Simulation summary

Formula; Space group; System; Method; Remark; Highest optical phonon frequency at Γ [1/cm]; experiment
N; C2/c; pressure: 2 GPa; HSE06+D3(BJ); without LO-TO splitting; 2563; N2 (Pa-3) at ambient pressure: highest zone-centre phonon = 2328 cm⁻¹ (Raman)
Cd3Mg2Te5; I-4m2; -; r2SCAN; without LO-TO splitting; 278; -
CdHgZn4Te6; P3m1; -; Stillinger-Weber (force field); without LO-TO splitting; 273; -
AuGaSSe; R3m; -; r2SCAN+D3(BJ); without LO-TO splitting; 303; -
Mg5ZnTe6; P-31m; uniaxial [0001] strain of -2%; PET-MAD-S 1.6 (machine-learned potential); without LO-TO splitting; 298; -
MgCdGe2P4; I-4; -; r2SCAN; without LO-TO splitting; 384; -
Au2HgSiS3Te; Cm; +2.25% (001) biaxial strain, out-of-plane dimension fixed; PBEsol; without LO-TO splitting; 488; -
Sr2TeI2; P-3m1; +2% (0001) biaxial strain, out-of-plane dimension fixed; vdW-DF-cx; without LO-TO splitting; 150; -
Co3SiAl2; P4/mmm; -; r2SCAN; without LO-TO splitting; 408; -
La2Rh3Pt; R-3m; -; PBEsol; without LO-TO splitting; 241; -
AlB2-type ScB2; -; +1.6% (0001) biaxial strain, out-of-plane dimension fixed; HSE06; without LO-TO splitting; 782; -
A15 V3Ge; Pm-3n; -0.5% uniaxial strain along [001]; PET-OMAD-S (machine-learned potential); without LO-TO splitting; 271; -
InGa3PBi3; Pmm2; on the lattice of InGa3PSb3; r2SCAN; without LO-TO splitting; 306; -
Ga2S3; Imm2; -; PBEsol; without LO-TO splitting; 393; Ga2S3 (Cc): highest zone-centre phonon = 407 cm⁻¹ (powder, Raman scattering)
Ti2Co3Al; Cmmm; -; PET-OMat-S (machine-learned potential); without LO-TO splitting; 334; -
Mg3TlN; Pm-3m; -; r2SCAN; without LO-TO splitting; 439; -
BaSi2; P6/mmm; -; MACE-MPA-0 (machine-learned potential); without LO-TO splitting; 304; BaSi2 (orthorhombic, Pnma): highest zone-centre phonon = 486 cm⁻¹ (film, Raman microscopy)
CoI3; R-3; pressure: 1.5 GPa; rVV10; without LO-TO splitting; 228; -
HfAlS; P4/nmm; -; PBEsol; without LO-TO splitting; 451; -
Y2ScNa3O6; C2/m; -; r2SCAN; without LO-TO splitting; 514; -
RbCsSc2Se4; P-6m2; -; LDA; without LO-TO splitting; 294; -
Rb2K2BeAsP; R3m; -; r2SCAN; without LO-TO splitting; 837; -
Ba5Ta4O15; P-3m1; +1.6% uniaxial strain along [1-100], other dimensions held; PET-OMat-S (machine-learned potential); without LO-TO splitting; 823; -
Cd3ZnS4; R3m; -; PBEsol; without LO-TO splitting; 324; -